DFT results

We ran HSE06 on MgCdS₂ (Cm, #8) and found that its theoretical band gap E_g is 3.1 eV.

When ZnNiGe₂O₆ (P2₁/c, #14) is calculated with HSE06, the theoretical band gap E_g is 3.8 eV.

When Pd₈AgAl₂ (Immm, #71) is calculated with r2SCAN, the theoretical band gap E_g is 0.0 eV.

We ran HSE06 on SbP₂O₇ (P2₁/c, #14) and found that its theoretical band gap E_g is 4.2 eV.

When Cs₂CuAuI₆ (I4/mmm, #139) is calculated with HSE06, the theoretical band gap E_g is 1.1 eV.

When Y₄Pd₁₂In (Im3̄m, #229) is calculated with r2SCAN, the theoretical band gap E_g is 0.0 eV.

When NaFe₂Cl₈ (C2/m, #12) is calculated with HSE06, the theoretical band gap E_g is 1.7 eV.

We ran HSE06 on CsRbCeBr₆ (P3̄1c, #163) and found that its theoretical band gap E_g is 2.6 eV.

We ran HSE06 on Ca2NiAsO6 (P21/m) and found that its theoretical band gap E_g is 1.1 eV.

We ran r2SCAN+rVV10 on Cu(C₂SO₄F₃)₂·4H₂O (P1̄, #2) and found that its theoretical band gap E_g is 1.9 eV.

Experimentally, BaAl2O4 (P63) has an optical gap of 6.5 eV (roughly, at 10 K, by ultraviolet excitation spectroscopy, on a powder). We ran GW (G0W0@r2SCAN) on high-temperature hexagonal BaAl₂O₄ and found that its theoretical band gap E_g is 6.7 eV.

We ran HSE06 on HgCdGeO₄ (Cmcm, #63) and found that its theoretical band gap E_g is 2.3 eV.

When BaSr₂Ag₆ (P6/mmm, #191) is calculated with r2SCAN, the theoretical band gap E_g is 0.0 eV.

We ran r2SCAN+U on CoSnTeO₆ (P3̄1c, #163) and found that its theoretical band gap E_g is 2.3 eV.

We ran HSE06 on Rb2VTe3 (P-1) and found that its theoretical band gap E_g is 1.5 eV.

We ran r2SCAN+rVV10 on C₁₅H₁₃NO₃ (P1̄, #2) and found that its theoretical band gap E_g is 1.8 eV.

We ran r2SCAN on Pt₄GaSi₃ (Pm, #6) and found that its theoretical band gap E_g is 0.0 eV.

We ran r2SCAN+U on NaTl2UI8 (P2/m) and found that its theoretical band gap E_g is 0.3 eV.

When InRhF₆ (R3̄, #148) is calculated with HSE06, the theoretical band gap E_g is 4.0 eV.

When Pd₄Pt₃P₂ (P1̄, #2) is calculated with HSE06, the theoretical band gap E_g is 0.0 eV.

When half-Heusler ZrPtPb is calculated with HSE06, the theoretical band gap E_g is 1.1 eV.

When Na₃Li₂Co₃N₃ (P6̄2m, #189) is calculated with HSE06, the theoretical band gap E_g is 0.9 eV.

We ran r2SCAN on SrNiCu₂ (R3m, #160) and found that its theoretical band gap E_g is 0.0 eV.

We ran HSE06 on BaCaAsCl (R3m) and found that its theoretical band gap E_g is 1.9 eV.

We ran r2SCAN+rVV10 on Na2AgCeBr8 (P-1) and found that its theoretical band gap E_g is 0.4 eV.

In the lab, GeSb4Te7 (amorphous) shows an optical gap of 0.5 eV (film, optical transmission). We ran HSE06 on hexagonal GeSb₄Te₇ and found that its theoretical band gap E_g is 0.5 eV.

We ran HSE06 on Li₄SnGeO₆ (C2, #5) and found that its theoretical band gap E_g is 5.6 eV.

When Rb₂PuBr₄F₂ (C2/m, #12) is calculated with HSE06, the theoretical band gap E_g is 2.1 eV.

We ran HSE06 on La₄GaTe₃ (P2/c, #13) and found that its theoretical band gap E_g is 0.0 eV.

In the lab, MnV2O6 (C2/m) shows a band gap of 1.31 eV (powder, diffuse reflectance). We ran HSE06 on MnV₂O₆ (P3̄1m, #162) and found that its theoretical band gap E_g is 1.7 eV.

We ran HSE06 on La₂AsN (P4/nmm, #129) and found that its theoretical band gap E_g is 0.3 eV.

We ran HSE06 on Tl2DyScS4 (P2/m) (remark: 4f levels left out) and found that its theoretical band gap E_g is 1.5 eV.